* AlScN2 (space group R-3m, No. 166): DFT-PBEsol lowest optical phonon at the zone centre (negative if imaginary) 217.2 cm⁻¹, mean lattice thermal conductivity at 300 K 26.32 W/(m K), lattice thermal conductivity across the c axis at 300 K 26.48 W/(m K), mean lattice thermal conductivity at 300 K with a single isotope of each element 26.33 W/(m K)
* PbLu3C (space group Pm-3m, No. 221): DFT-PBEsol density 11.76 g/cm³, mean distance to the nearest neighbour 2.555 Å, lattice constant a 4.718 Å, mean distance from the Lu site to its 2 nearest neighbours 2.359 Å
* VTaSi (space group P3m1, No. 156): DFT-r2SCAN resistivity times mean free path, ρλ (along c) 17.77 10⁻¹⁶ Ω m²
* anatase titanium(IV) oxide (space group I4_1/amd, No. 141): DFT-PBEsol shear modulus (Hill average) 58.04 GPa, Young's modulus (Hill average) 158.1 GPa, elastic constant C11 356.8 GPa, elastic constant C12 155.7 GPa, elastic constant C13 149.4 GPa; vs experiment: TiO2 (rutile, P42/mnm): shear modulus 113.6 GPa (298 K); TiO2 (tetragonal): Young's modulus 283 GPa
* SnSi3 (space group Fmm2, No. 42), (001) plane strained biaxially by +0.5%: MACE-MPA-0 (machine-learned potential) volume 25.3 Å³ per atom
* zinc-blende GaP (space group F-43m), +1.2% biaxial strain in the (001) plane: revPBE hole mass (harmonic mean over directions) 0.213 m_e; vs experiment: unstrained GaP (F-43m): hole mass 0.5 m_e (mean value)
* calcium dicarbide-I: DFT-r2SCAN lattice constant a 3.872 Å, lattice constant c 6.406 Å, density 2.216 g/cm³, mean distance to the nearest neighbour 1.695 Å; vs experiment: a = 3.89, c = 6.38 Å (I, tetragonal), density 2.22 g/cm³ (specific gravity)
* Sr4Se3O (space group Pm-3m, No. 221): DFT-PBEsol elastic Debye temperature 292.1 K
* Sc3TiRu4 (space group Im-3m): PET-OMAD-S (machine-learned potential) volume 15.3 Å³ per atom
* L21 AlCu2Ti: PET-OMAD-S (machine-learned potential) shear modulus (Hill average) 50.45 GPa, Young's modulus (Hill average) 134.2 GPa, elastic constant C11 157.5 GPa, elastic constant C12 118.7 GPa, elastic constant C44 93.63 GPa, Poisson's ratio (Hill average) 0.330
* MoNbTa (space group P3m1, No. 156): DFT-PBE calculated band gap 0.00 eV
* NbZrC (space group R3m, No. 160), cell parameters taken from TiNbC: DFT-r2SCAN mean distance to the nearest neighbour 2.155 Å, mean distance from the Zr site to its 3 nearest neighbours 2.225 Å
* WVGe2Si2 (space group P4/mmm): DFT-PBEsol volume 13.7 Å³ per atom
* magnesium germanium nitride (space group R-3m, No. 166), uniaxial strain ∥ [0001]: +1.6%, transverse dimensions constant: DFT-PBEsol energy relative to the unstrained cell 3.046 meV/atom, uniaxial stress, positive in tension 6.725 GPa
* PdLi (space group P-6m2, No. 187): DFT-r2SCAN density of states within about 0.2 eV of the Fermi level 0.287 states/eV per atom, mean Fermi velocity 8.026 10⁵ m/s
* GeSi3 (space group P-4m2, No. 115): DFT-PBEsol bulk modulus 88 GPa
* zinc monoselenide, (111) plane strained biaxially by -1%: HSEsol calculated smallest direct gap 2.400 eV; vs experiment: unstrained ZnSe (zincblende, F-43m): band gap 2.7 eV (298 K)
* rock salt lithium chloride, pressure: 7.5 GPa: DFT-PBEsol Poisson's ratio (Hill average) 0.254, longitudinal speed of sound in a polycrystal 6.814 km/s, transverse speed of sound in a polycrystal 3.914 km/s, elastic Debye temperature 538.1 K; vs experiment: LiCl (Fm-3m) at ambient pressure: Debye temperature 422 K; LiCl (rock salt, Fm-3m) at ambient pressure: Poisson's ratio 0.248 (295 K, Hill average of single-crystal constants, ultrasonic pulse), longitudinal speed of sound 5.273 km/s (295 K, Hill average of measured single-crystal constants, ultrasonic pulse), transverse speed of sound 3.046 km/s (295 K, Hill average of measured single-crystal constants, ultrasonic pulse)
* Li8ICl7 (space group Fm-3m, No. 225): SevenNet-0 (machine-learned potential) energy of mixing from LiCl and LiI in the Fm-3m structure 31.41 meV/atom
* pyrite-type RuS2 (space group Pa-3): DFT-PBEsol bulk modulus 197 GPa
* wurtzite boron nitride, sheared by +2.25% between the [11-20] and [0001] axes: PET-OMAD-S (machine-learned potential) energy relative to the unstrained cell 2.858 meV/atom, shear stress 6.926 GPa
* zinc blende aluminum monophosphide (space group F-43m, No. 216): DFT-PBEsol shear modulus (Hill average) 45.99 GPa, Young's modulus (Hill average) 117.3 GPa, elastic constant C11 128.3 GPa, elastic constant C12 66.17 GPa, elastic constant C44 59.79 GPa
* PdHf2 (space group I4/mmm, No. 139), (001) plane strained biaxially by -1%: DFT-PBEsol resistivity times mean free path, ρλ (in the basal plane) 12.16 10⁻¹⁶ Ω m², resistivity times mean free path, ρλ (along c) 11.66 10⁻¹⁶ Ω m², energy relative to the unstrained cell 2.191 meV/atom, mean in-plane stress, positive in tension -1.620 GPa
* WC-type zirconium monotelluride, +2.4% uniaxial deformation along [0001]: DFT-PBE volume 24.2 Å³ per atom; vs experiment: unstrained ZrTe (P-6m2): volume 23.63 Å³/atom (diffraction)
* CuGa2 (space group P-3m1, No. 164), cell parameters taken from Al2Cu: DFT-r2SCAN density of states within about 0.2 eV of the Fermi level 0.263 states/eV per atom, mean Fermi velocity 11.03 10⁵ m/s
* Sr2SeO (space group P4/mmm, No. 123): DFT-PBEsol elastic Debye temperature 325.3 K
* Cd3V (space group I4/mmm, No. 139): PW91 formation energy 0.21 eV per atom
* gallium monoarsenide, -0.5% uniaxial deformation along [110]: Tersoff (force field) volume 22.5 Å³ per atom; vs experiment: unstrained GaAs (F-43m): volume 22.59 Å³/atom (diffraction)
* Al7Mg (space group P-6m2, No. 187): PBE+D3 volume 16.7 Å³ per atom
* zinc blende ZnS, (001) plane strained biaxially by +1.6%: revPBE+D3(BJ) calculated smallest direct gap 2.190 eV; vs experiment: unstrained ZnS (zincblende, F-43m): band gap 3.54 eV (300 K, direct)
* KSnSb (space group P63mc): DFT (LDA) volume 33.9 Å³ per atom; vs experiment: volume 35.89 Å³/atom (diffraction)
* Sn2GeSi (space group P-4m2, No. 115), (001) plane strained biaxially by +1.2%: DFT-PBE energy relative to the unstrained cell 1.905 meV/atom, mean in-plane stress, positive in tension 0.990 GPa